Computed values

compound & space group & experiment & method & remark & volume [Å³ per atom] \\
\hline
PdNi2Fe2Mn2 & #44 & - & MACE-MPA-0 (machine-learned potential) & - & 12.0 \\
CrB-type NbB & #63 & volume 11.39 Å³/atom (diffraction) & DFT-PBEsol & - & 11.2 \\
Ti2Sm2O5S2 & #139 & volume 15.22 Å³/atom (diffraction) & MACE-MPA-0 (machine-learned potential) & - & 15.6 \\
FeZrSb & #186 & - & DFT (r2SCAN) & - & 18.8 \\
AlIrRuTi & #216 & - & r2SCAN+SOC & - & 13.9 \\
Ba6PN2 & #12 & - & DFT-PBEsol & doubtful: it relaxed to a cell whose proportions differ from the given one's by over 8% & 37.8 \\
K2CN2 & #12 & - & DFT-PBEsol & - & 17.6 \\
CaSrBa2Te4 & #10 & - & PET-MAD-S 1.6 (machine-learned potential) & - & 39.2 \\
Pb2LiNaS3 & #8 & - & PET-MAD-S 1.6 (machine-learned potential) & - & 26.3 \\
Zn3Sr2 & #64 & - & DFT (r2SCAN) & - & 25.8 \\
ZnIn5Ga4 & C2/m & - & r2SCAN+D3(BJ)-ATM & - & 21.8 \\
Mg2SSe & Pmmn & - & DFT-PBEsol & - & 18.8 \\
Re8USc3 & #156 & - & DFT-PBEsol & - & 17.1 \\
Li3SbO4 & #13 & volume 9.49 Å³/atom (293 K, diffraction) & DFT-PBEsol & - & 9.5 \\
NaLi2Sb & Fm-3m & - & PET-MAD-S 1.6 (machine-learned potential) & - & 19.5 \\
BiInCuCo & #31 & - & DFT (r2SCAN) & - & 17.7 \\
rocksalt ScSe & #225 & volume 20.09 Å³/atom (diffraction) & r2SCAN+D3(BJ) & - & 20.0 \\
Au5Pt4 & #139 & - & DFT (r2SCAN) & - & 16.5 \\
Ga4AsP2Bi & #111 & - & DFT (LDA) & - & 23.1 \\
AlGa2Au3 & #59 & - & MACE-MPA-0 (machine-learned potential) & - & 17.7 \\
Mo6WNb3 & #11 & - & DFT (r2SCAN) & - & 16.3 \\
PtCo2 & #141 & - & DFT-PBEsol & - & 12.2 \\
A15 PtMo3 & - & volume 15.50 Å³/atom (diffraction) & MACE-MPA-0 (machine-learned potential) & - & 15.7 \\
ScYO4 & #8 & - & DFT-PBEsol & - & 11.6 \\